First-principles data

Crystal; Space group; measured; Theory; Remark; Result
Pt₃Cu₂; P-3m1, trigonal; -; DFT-r2SCAN; -; "spectral reflectance R(λ) at 450 nm 61 %; spectral reflectance R(λ) at 550 nm 67 %; spectral reflectance R(λ) at 633 nm 70 %; spectral reflectance R(λ) at 650 nm 71 %"
Mg6Ga5; C2/m; -; DFT-r2SCAN; -; "average Bader charge of Mg 1.32 e; average Bader charge of Ga -1.59 e"
Pr₄O₄S₃; Amm2, orthorhombic; -; DFT-r2SCAN; -; me* 0.48 m₀
Ca3Pd; Pnma; -; DFT-r2SCAN; -; "mean Bader atomic volume of calcium 21.9 Å3; mean Bader atomic volume of palladium 60.2 Å3"
Ba3SrNi; Cc; -; r2SCAN+rVV10; -; "slope of ln(magnetic moment) vs. ln(volume) 0.61; K 11.2 GPa"
CuAu5Bi4; I4; -; DFT-r2SCAN; -; "mean Bader atomic volume of copper 12.7 Å3; mean Bader atomic volume of gold 22.7 Å3; mean Bader atomic volume of bismuth 25.1 Å3"
C₈H₉F₈N₄NiSb; P4/nmm, tetragonal; -; r2SCAN+rVV10 shifted to the HSE06 gap; -; "ordinary refractive index at 589 nm 1.67; refractive index for 589 nm light polarised parallel to the c-axis 1.76"
Ce₆Ru₂Hg; C2/m, monoclinic; -; DFT-r2SCAN; -; "shortest Ce–Ru distance 2.27 Å; closest Ce–Ce contact distance 2.69 Å; shortest Ce–Hg distance 3.17 Å"
Ca2MgAg3Zn4; P-4m2; -; DFT-r2SCAN; -; "magnitude of e²qQ/h at the Mg site 1.71 MHz; highest-frequency Mg NQR line 0.514 MHz"
Y₅Ru₄Pt; P4/mmm, tetragonal; -; DFT-r2SCAN; metallic, and in good metals electrons carry most of the heat; "K/μ 2.40; longitudinal sound velocity 4.62 km s⁻¹; S-wave velocity VS 2.39 km s⁻¹; average sound velocity 2.68 km s⁻¹; Debye temperature (ΘD) 295 K; minimum lattice contribution to the thermal conductivity 0.72 W m-1 K-1"
Cu₂Ag₇; I4/mmm, tetragonal; -; DFT-r2SCAN; -; "average Bader charge of Cu 0.05 e; average Bader charge of Ag -0.01 e"
C₁₀H₆N₁₂O₈; P2₁/c, monoclinic; -; r2SCAN+rVV10; -; "2p orbital population per C atom (occupied states) 2.5; normalized first moment of the occupied C 2p projected density of states about the VBM -5.42 eV; 1s orbital population per H atom (occupied states) 0.7; normalized first moment of the occupied H 1s projected density of states about the VBM -5.35 eV; 2p orbital population per O atom (occupied states) 4.1; normalized first moment of the occupied O 2p projected density of states about the VBM -3.87 eV"
AgAlSiSe₄; I-4, tetragonal; -; r2SCAN+rVV10; -; formation energy per atom -0.62 eV per atom
thorium digermanide; Cmmm, orthorhombic; -; DFT-r2SCAN; -; density of electronic states at εF 0.32 per eV per atom
Sc2Ga3; Fdd2; -; DFT-r2SCAN; -; "N_3d(EF) of Sc in states/(eV·Sc atom) 1.10; N_4s(EF) of Ga in states/(eV·Ga atom) 0.033; N_4p(EF) of Ga in states/(eV·Ga atom) 0.26"
V₂Te₂O₇F₂; P-1, triclinic; -; r2SCAN+U+rVV10; -; "2p orbital population per O atom (occupied states) 4.8; normalized first moment of the occupied O 2p projected density of states about the VBM -3.75 eV; 2p orbital population per F atom (occupied states) 5.6; normalized first moment of the occupied F 2p projected density of states about the VBM -4.91 eV"
Ti₂CoIr₂CuIn₂; P-4m2, tetragonal; -; DFT-r2SCAN; -; "magnitude of e²qQ/h at the Co site 1.46 MHz; highest-frequency Co NQR line 0.314 MHz; electric field gradient Vzz at Cu -0.16 ×10²¹ V/m²; asymmetry parameter η of the Cu EFG tensor 0.00; magnitude of e²qQ/h at the Cu site 0.849 MHz; highest-frequency Cu NQR line 0.425 MHz"
CeCu₂Ge₂; I4/mmm, tetragonal; -; DFT-r2SCAN; -; "mean Bader atomic volume of cerium 20.6 Å3; mean Bader atomic volume of copper 14.2 Å3; mean Bader atomic volume of germanium 19.4 Å3"
Y₂NiGa₃; P3m1, trigonal; -; DFT-r2SCAN; -; "imaginary part of the interband dielectric function at 0.5 eV 42; imaginary part of the interband dielectric function at 0.75 eV 47; imaginary part of the interband dielectric function at 1 eV 35; imaginary part of the interband dielectric function at 1.25 eV 27; imaginary part of the interband dielectric function at 1.5 eV 26; imaginary part of the interband dielectric function at 2 eV 25"
CsCuF₅; Immm, orthorhombic; -; DFT-r2SCAN; -; "average Bader charge of Cs 0.95 e; average Bader charge of Cu 1.82 e; average Bader charge of F -0.55 e"
Ta₅W₄Mn; P4/mmm, tetragonal; -; DFT-r2SCAN; -; "shortest Ta–Mn distance 2.71 Å; shortest Ta–W distance 2.78 Å"
Ti3NiIr2In2Ga; Amm2; -; DFT-r2SCAN; -; "stiffness matrix element C44 72.5 GPa; stiffness matrix element C55 95.8 GPa; stiffness matrix element C66 84.9 GPa"
La₃MgPd₁₂; P4/mmm, tetragonal; -; DFT-r2SCAN; -; K0 122 GPa
CsCl-type AuCd; -; volume = 18.30 Å³/atom (diffraction); DFT-r2SCAN; -; volume 18.8 Å³ per atom